Computed values

SiS2 (Ibam) (at 6 GPa) was studied in optB86b-vdW, where its volume per atom equals 19 Å³/atom. Measurements on SiS2 (I-42d) at ambient pressure find a volume of 21.34 Å³/atom (diffraction).
Within vdW-DF3-opt1, ordered LaAl<sub>0.25</sub>Ga<sub>0.75</sub> (Cm, no. 8) (-1% biaxial strain in the (001) plane) is found to have a mean density of states in a window of roughly ±0.2 eV centred on E<sub>F</sub> of 1.016 states/eV per atom.
In1 Pt5 Si1 (P4/mmm, no. 123) was studied in DFT-r2SCAN, where its resistivity ρ at 300 K equals 16 μΩ-cm.
Within DFT-PBEsol, Al1 Na1 Sn1 Te4 (I-4, no. 82) is found to have an effective mass of electrons of 0.42 m₀.
Within WC, Ag2 I4 Pb1 (C2/m, no. 12) is found to have a calculated E<sub>g</sub>^dir of 2.117 eV.
Within DFT-PBEsol, Ba1 Ca1 Nb1 O6 Sc1 (F-43m, no. 216) is found to have a volume per atom of 13 Å³/atom.
Within MS1, Ag2 Ba1 Se4 Si1 (I-42m, no. 121) is found to have a ΔE<sub>f</sub> of -0.8 eV atom⁻¹.
As1 Li2 Rb1 (R-3m, no. 166) was studied in DFT-r2SCAN, where its ΔE<sub>f</sub> equals -0.7 eV atom⁻¹.
Within DFT-PBEsol, scheelite CaWO<sub>4</sub> (+1.5% uniaxial strain along [001]) is found to have a frequency of the lowest Γ-point optical mode (negative values denote imaginary frequencies) of 73.61 1/cm.
Y4SnN2S (P-6m2) was studied in DFT-r2SCAN, where its mass density equals 5.731 g/cm³, its average nearest-neighbor distance equals 2.585 angstrom, its a-axis length equals 3.580 angstrom, its length of lattice vector c equals 13.95 angstrom and its average nearest-neighbor distance at the 3-coordinate Y site equals 2.446 angstrom.
Within DFT-PBEsol, Al1 P3 (R-3m, no. 166) (remark: without LO-TO splitting) is found to have a highest-frequency Γ mode without LO–TO splitting of 401 1/cm.
Within DFT-PBEsol, B2 N1 P1 (P-4m2, no. 115) (at 6 GPa) is found to have a calculated electronic band gap of 1.0 eV.
Hf2TiTe3H6 (Cm) was studied in TM, where its volume per atom equals 13 Å³/atom.
Within EAM (force field), Fe2 Pd1 (Fd-3m, no. 227) (remark: without LO-TO splitting) is found to have a highest-frequency Γ mode without LO–TO splitting of 458 1/cm.
C1 Hf3 N3 Nb1 (Immm, no. 71) was studied in DFT-r2SCAN, where its ΔE<sub>f</sub> equals -1.6 eV atom⁻¹.
RuPt2AuAl2 (P-4m2) (on the lattice of RuPt2CuAl2) was studied in DFT-r2SCAN, where its resistivity ρ at 300 K equals 30 μΩ-cm.
Within DFT-HSE06, orthorhombic PtSi (Pnma, no. 62) (+2.25% shear strain between [010] and [100]) is found to have a calculated electronic band gap of 0.0 eV. As measured, unstrained PtSi (B31, Pnma) has a band gap of 0 eV (a metal, no gap).
Ni1 O6 Sr1 Te1 (P312, no. 149) (+3.6% biaxial strain in the (0001) plane) was studied in DFT-HSE06, where its calculated E<sub>g</sub>^dir equals 3.008 eV.
Within r2SCAN50, Br1 Cd1 Sb1 (P2<sub>1</sub>/m, no. 11) is found to have a calculated E<sub>g</sub>^dir of 3.464 eV.
As2 Au2 Y1 (P-3m1, no. 164) was studied in HISS+SOC, where its mean density of states in a window of roughly ±0.2 eV centred on E<sub>F</sub> equals 0.228 states/eV per atom.
Within DFT-r2SCAN, Ni2 Pb1 Ti1 (Fm-3m, no. 225) is found to have a ΔE<sub>f</sub> of -0.1 eV atom⁻¹.
Within HSE12, Cl4 O4 Sc1 V3 (Fmm2, no. 42) is found to have a highest spin magnetic moment among all atomic sites of 1.665 μ_B.
Within SCAN+rVV10, CsCl-type YCu is found to have a volume per atom of 20 Å³/atom.
Within MACE-MPA-0+D3(BJ) (machine-learned potential), pseudocubic Si<sub>3</sub>P<sub>4</sub> (P-43m, no. 215) (+0.75% biaxial strain in the (110) plane) is found to have a volume per atom of 18 Å³/atom.